Simulation summary

| crystal | symmetry | case | measured | functional | average volume per atom [Å3/atom] |
|---|---|---|---|---|---|
| Cd1 Cu2 Se2 Sn1 Te2 | Fmm2 | - | - | r2SCAN+SOC | 27.3 |
| Pb2 S2 Te3 Zn3 | R3m | - | - | HSE06 | 31.2 |
| Pb2In2STe4 | P-3m1 | - | - | r2SCAN+rVV10 | 31.0 |
| Cd1 O1 | Fm-3m | under uniaxial strain of -1.6% in the [001] direction | unstrained Cd1 O1 (Fm-3m): volume = 12.95 Å³/atom (diffraction) | HSE06 | 13.0 |